First-principles data

(010)-oriented Ba3P4 surface (Fdd2, No. 43), 9.2 Å film by HSE06@PBE => electron affinity 1.87 eV
YSc2InN4 (I4/mmm), (100) surface, 9.3 Å film by r2SCAN => electron affinity 2.41 eV
PtHfS4 (C2/m, No. 12), ultrathin sheet, 2 layers by rev-vdW-DF2 => electron affinity 5.42 eV
(010)-oriented SnSiO4 surface (Cmmm, No. 65), 9.8 Å film by r2SCAN+rVV10 => electron affinity 5.68 eV
InGaAlAs3 (Imm2), (100) surface, 10.3 Å film by LDA => electron affinity 4.38 eV
halite (sodium chloride), (001)-oriented surface, 14.0 Å film by MS2 => electron affinity 1.19 eV [experiment: NaCl (Fm-3m): electron affinity 0.8 eV (published photoelectric threshold minus luminescence-excitation gap)]
(11-20)-oriented SrRbCO3F surface (P-6m2, No. 187), 13.2 Å film by r2SCAN+D3(BJ) => electron affinity 1.25 eV
YScInN3 (P3m1), (11-20) surface, 10.1 Å film by BLYP => electron affinity 2.21 eV